Calculations on In₃GaSe₂S₂ in P3m1 (ε_biax = -2% in the (0001) plane) with r²SCAN+rVV10 (remark: without LO-TO splitting) yield an ω_max(Γ) of 306 1/cm.
Calculations on Ge₃Si in P-4m2 with rVV10 (remark: without LO-TO splitting) yield an ω_max(Γ) of 376 1/cm.
With DFT (PBE), we obtain for Cu2TeSe in P-6m2 (remark: without LO-TO splitting) an ω_max(Γ) of 170 1/cm.
With DFT-LDA, we obtain for a 2D form of MoSSe (remark: without LO-TO splitting) an ω_max(Γ) of 447 1/cm.
With MACE-MPA-0 (machine-learned potential), we obtain for TaSiC2 in P3m1 (remark: without LO-TO splitting) an ω_max(Γ) of 712 1/cm.
When unstrained AlP (F-43m) is measured, the zone-centre TO phonon is 13.2 THz. With DFT-LDA, we obtain for zinc-blende AlP (+1.5% uniaxial deformation along [001]) (remark: without LO-TO splitting) an ω_max(Γ) of 439 1/cm.
With DFT (PBE), we obtain for TaSTe in F-43m (remark: without LO-TO splitting) an ω_max(Γ) of 379 1/cm.
Calculations on a 2D form of tungsten sulfide (WS₂) (lattice fixed to that of WSe₂) with r2SCAN meta-GGA (remark: without LO-TO splitting) yield an ω_max(Γ) of 413 1/cm.
With DFT (PBE), we obtain for matlockite-type BaFCl (biaxially strained by +2.4% in the (001) plane, cell otherwise fixed) (remark: without LO-TO splitting) an ω_max(Γ) of 255 1/cm.
With rev-vdW-DF2, we obtain for tungsten molybdenum telluride (WMoTe₄) in P-6m2 (biaxially strained by +3% in the (0001) plane, cell otherwise fixed) (remark: without LO-TO splitting) an ω_max(Γ) of 276 1/cm.
Measurements on unstrained NbP (non-centrosymmetric body-centred tetragonal (NbAs type), I41md) find a highest zone-centre phonon of 389.2 cm⁻¹ (single crystal, 300 K, polarized micro-Raman). Calculations on niobium phosphide (NbP) in P-6m2 (ε_biax = +0.5% in the (0001) plane) with DFT (PBEsol) (remark: without LO-TO splitting) yield an ω_max(Γ) of 369 1/cm.
Calculations on hafnium molybdenum cobalt silicide (HfMoCo₂Si₂) in Pmn2₁ with MACE-MPA-0 (machine-learned potential) (remark: without LO-TO splitting) yield an ω_max(Γ) of 394 1/cm.
With rigid-ion Morse (force field), we obtain for MgGe₃O₇ in C2 (remark: without LO-TO splitting) an ω_max(Γ) of 959 1/cm.
Calculations on In2GaN3 in Imm2 with DFT (PBE) (remark: without LO-TO splitting) yield an ω_max(Γ) of 589 1/cm.
With DFT (PBE), we obtain for PbSb2O6-type SrSb₂O₆ (biaxially strained by -3.6% in the (0001) plane, cell otherwise fixed) (remark: without LO-TO splitting) an ω_max(Γ) of 675 1/cm.
Calculations on magnesium sulfide (MgS₃) in P-42₁m with PET-OMat-S (machine-learned potential) (remark: doubtful: it relaxed to a cell whose proportions differ from the given one's by over 8%; without LO-TO splitting) yield an ω_max(Γ) of 449 1/cm.